- Ti2S2SeTe [P3m1]: vdW-DF3-opt2 volume per atom 21 Å^3/atom
- ilmenite-type NaMnCl3, -3% biaxial strain in the (11-20) plane: r2SCAN volume per atom 22 Å^3/atom; vs measured: unstrained NaMnCl3 (R-3): volume 23.36 Å³/atom (diffraction)
- Y2Pd2O5 [P42/m]: r2SCAN+D3(BJ)-ATM volume per atom 12 Å^3/atom
- InAl2As2Bi [P3m1]: PBEsol+D3(BJ) volume per atom 27 Å^3/atom
- Li2AgPSe4 [I-42m]: r2SCAN volume per atom 23 Å^3/atom
- CaYCu2Ga4 [Amm2]: r2SCAN volume per atom 18 Å^3/atom
- Mo2Ge [P-31m]: HSE06 (remark: doubtful: it relaxed to a cell whose proportions differ from the given one's by over 8%) volume per atom 18 Å^3/atom
- Cu2Si [Immm]: vdW-DF-cx volume per atom 12 Å^3/atom
- GeSH2 [Cm]: r2SCAN+rVV10 volume per atom 19 Å^3/atom
- CaAlSiN3 [P21]: HSEsol volume per atom 11 Å^3/atom
- CaMg2Sb2 [P-3m1]: r2SCAN volume per atom 28 Å^3/atom; vs measured: volume 28.51 Å³/atom (diffraction)
- ZrIrPtZn [I-4m2]: HSE06 volume per atom 16 Å^3/atom